Calculated properties

- Fe6Co6PtNi in P4mm: r2SCAN meta-GGA calculated band gap 0.00 eV
- ordered In0.5Ga0.5Se0.5Te0.5 in P-6m2, ε = +3.6% along [11-20], all other strain components zero: HSEsol (remark: doubtful: the step to a band edge, which was taken from another method's bands, may not hold here) calculated band gap 0.00 eV
- ordered Ga1.5Al0.5O3 in R3, uniaxial [1-100] strain of +2.4%: HSE06@PBE calculated band gap 4.90 eV; vs measured: Ga1.5Al0.5O3 (alloy, monoclinic beta, C2/m): band gap = 5.15 eV (film, XPS energy loss onset)
- ordered ScGa0.5Al0.5O3 in P-6m2, P = 4 GPa: HSE06 hybrid DFT calculated band gap 5.38 eV
- GeSe, sheet, +0.75% uniaxial strain along a shortest lattice vector: HSE06@PBE calculated band gap 1.25 eV
- LaCu2InO4 in C2/m, +2% biaxial strain in the (001) plane, other dimensions held: HSE03 calculated band gap 1.85 eV
- wurtzite ZnSe in P63mc: r2SCAN meta-GGA calculated band gap 1.92 eV; vs measured: band gap = 2.8 eV (wurtzite)
- tetragonal SiS2, cell parameters taken from GeS2: HSE06 hybrid DFT calculated band gap 3.97 eV
- lead aluminum niobium oxide (Pb2AlNbO6) in P4/mmm: DFT (PBEsol) calculated band gap 0.82 eV
- ordered GeSe0.75Te0.25 in Pm: PBE0@PBE calculated band gap 1.54 eV
- P2WO8 in Pnnm: HSE06@PBE calculated band gap 3.49 eV
- CdCl2-type NiCl2, -2% biaxial strain parallel to (0001): rev-vdW-DF2 calculated band gap 0.76 eV; vs measured: unstrained NiCl2 (R-3m): band gap = 4.7 eV